{"compound": "Ti2Ag", "space_group": "I4/mmm", "system": "+1.5% uniaxial strain along [100], other dimensions held", "method": "DFT (PBEsol)", "density of states within about 0.2 eV of the Fermi energy [states/eV per atom]": 0.711, "Fermi velocity averaged over the Fermi surface [10⁵ m/s]": 3.239, "strain energy [meV/atom]": 2.021, "tension-positive uniaxial stress [GPa]": 2.808}
{"compound": "WIr5", "space_group": "#38", "system": "+2.4% biaxial strain in the (100) plane", "method": "BLYP", "density of states within about 0.2 eV of the Fermi energy [states/eV per atom]": 0.823}
{"compound": "Rh3Ni5", "space_group": "Cmmm", "method": "DFT (r2SCAN)", "density of states within about 0.2 eV of the Fermi energy [states/eV per atom]": 1.071, "electron spin polarization in an energy window around E_F [%]": -61.15, "largest atomic spin magnetic moment [μ_B]": 0.938}
{"compound": "HfSnSeTe3", "space_group": "#6", "method": "optB86b-vdW", "density of states within about 0.2 eV of the Fermi energy [states/eV per atom]": 0.298}
{"compound": "Nb5Se4", "space_group": "#87", "method": "TM", "density of states within about 0.2 eV of the Fermi energy [states/eV per atom]": 0.547}
{"compound": "FeAu", "space_group": "#166", "method": "DFT (PBEsol)", "density of states within about 0.2 eV of the Fermi energy [states/eV per atom]": 0.924, "electron spin polarization in an energy window around E_F [%]": -68.81, "largest atomic spin magnetic moment [μ_B]": 2.808, "ΔE relative to P4/mmm [meV/atom]": 81.45, "experiment": "FeAu (P4/mmm): ordered moment = 2.5 μB (film, for Fe)"}
{"compound": "Hf2ZrCrN4", "space_group": "#47", "method": "r2SCAN+SOC", "density of states within about 0.2 eV of the Fermi energy [states/eV per atom]": 0.305, "largest atomic spin magnetic moment [μ_B]": 2.986, "maximum on-site orbital magnetic moment (absolute value) [μ_B]": 0.014}
{"compound": "FeAuSb4", "space_group": "P2/m", "system": "-1.5% biaxial strain in the (001) plane", "method": "v2-sregTM", "density of states within about 0.2 eV of the Fermi energy [states/eV per atom]": 0.415}
{"compound": "NiGe3S4", "space_group": "Pmmm", "system": "on the lattice of SnGe3S4", "method": "MS2", "density of states within about 0.2 eV of the Fermi energy [states/eV per atom]": 0.162, "electron spin polarization in an energy window around E_F [%]": -60.61, "largest atomic spin magnetic moment [μ_B]": 1.493}
{"compound": "Mg2Co2Ga3", "space_group": "#12", "system": "+2% biaxial strain in the (001) plane", "method": "DFT (r2SCAN)", "density of states within about 0.2 eV of the Fermi energy [states/eV per atom]": 0.573, "strain energy [meV/atom]": 4.010, "mean in-plane stress (negative in compression) [GPa]": 2.138}
{"compound": "TiCo7", "space_group": "P-6m2", "method": "MS-B86bl", "remark": "doubtful", "density of states within about 0.2 eV of the Fermi energy [states/eV per atom]": 0.971, "electron spin polarization in an energy window around E_F [%]": -64.16, "largest atomic spin magnetic moment [μ_B]": 1.752}
{"compound": "TaGe", "space_group": "#198", "method": "DFT-LDA", "density of states within about 0.2 eV of the Fermi energy [states/eV per atom]": 0.331}